DFT results

Calculations on WMo₂STe₄Se [Cm] with BEEF-vdW yield a V/N of 25.7 Å3/atom. In the lab, PtSn (P63/mmc) shows a volume of 19.78 Å³/atom (diffraction). Calculations on PtSn [P2₁3] with r2SCAN yield a V/N of 20.1 Å3/atom.